{"compound": "Rb2Zn3Te2Se2", "space_group": "#5", "method": "hybrid DFT (HSE06)", "energy of formation [eV per atom]": -0.9}
{"compound": "SbAsO4", "space_group": "#11", "method": "hybrid DFT (HSE06)", "calculated least direct gap [eV]": 4.94}
{"compound": "ThBi intermetallic", "space_group": "#225", "method": "anisotropic Eliashberg theory in PBEsol", "superconducting temperature by anisotropic Eliashberg theory [K]": 0.1}
{"compound": "cesium molybdenum rhenium oxide (Cs9Mo6Re5O40)", "space_group": "#1", "method": "DFT (r2SCAN)", "bulk modulus [GPa]": 15, "shear modulus [GPa]": 6, "Young's modulus [GPa]": 16}
{"compound": "SbSeBr (antimony selenide bromide)", "space_group": "#62", "method": "an independent-particle absorption spectrum (r2SCAN+D4, shifted to HSE06's gap)", "remark": "by direct transitions alone, 0.35 eV above the indirect gap", "photon energy at which absorption reaches 1 per μm [eV]": 2.27}
{"compound": "IrTe2 (iridium ditelluride)", "space_group": "#12", "method": "DFT (r2SCAN)", "volume [Å³ per atom]": 24, "measured": "IrTe2 (C2): volume = 23.77 Å³/atom (100 K, diffraction)"}
{"compound": "Cs2O2 (caesium peroxide)", "space_group": "#71", "method": "r2SCAN with independent particles and HSE06's gap, at 589 nm", "birefringence at 589 nm, if that lies below the direct gap": 0.077, "refractive index at 589 nm, if that lies below the direct gap": 1.76}
{"compound": "PdPt2In6 intermetallic", "space_group": "#164", "method": "r2SCAN, for the best-conducting or the mean polarisation", "remark": "above a zero of ε1 at 2.61 eV that is too damped to count", "energy of the lowest plasmon for the best-conducting or the mean polarisation [eV]": 12.77}